AlGa2N3 (space group Cmc21, #36); GLLB-SC; calculated lowest direct band-gap energy E_dir 4.294 eV [measured: AlGa2N3 (alloy, P63mc): band gap 4.09 eV (film, photoluminescence peak)]
La2Y3LuO9 (space group P3m1, #156), ε_[0001] = -3.6%, uniaxial; mBJ; calculated lowest direct band-gap energy E_dir 5.066 eV
ordered Mg0.4Hg0.2Zn0.4Te (space group I-4m2, #119); r²SCAN0; calculated lowest direct band-gap energy E_dir 2.813 eV
Ga4AlPN6 (space group R3); DD-RSH-CAM; calculated lowest direct band-gap energy E_dir 2.789 eV
ordered Rb2K4Sb0.5As0.5Bi (space group Imm2, #44), at p = 4 GPa; PBE0; calculated lowest direct band-gap energy E_dir 1.654 eV
ScAl3BN5 (space group R3m, #160); DFT-HSE06; calculated lowest direct band-gap energy E_dir 4.341 eV
ordered PbCdS1.5Se0.5 (space group Pmm2, #25); CAM-B3LYP; calculated lowest direct band-gap energy E_dir 4.300 eV; optical transition energy (median) 8.130 eV
rhombohedral Bi2Se3 (space group R-3m), +1% uniaxial strain along [11-20], other dimensions held; HSE06+D3; calculated lowest direct band-gap energy E_dir 0.920 eV; energy relative to the unstrained structure 0.728 meV atom⁻¹; stress along the uniaxial loading direction (positive for tension) 0.801 GPa [measured: unstrained Bi2Se3 (rhombohedral alpha, R-3m): band gap 0.35 eV]
C2N2O (space group Pbca, #61); DFT-r2SCAN; calculated lowest direct band-gap energy E_dir 5.640 eV
SnSi3 (space group P-4m2); HSE06@PBE; calculated lowest direct band-gap energy E_dir 0.989 eV
PbGe7SeTe7 (space group Cm); DFT (LDA); calculated lowest direct band-gap energy E_dir 0.424 eV
orthorhombic perovskite magnesium metagermanate; evGW@r²SCAN; calculated lowest direct band-gap energy E_dir 6.302 eV; optical transition energy (median) 14.11 eV [measured: MgGeO3 (Pbca): optical gap 5.68 eV (polycrystal, 295 K, diffuse reflectance)]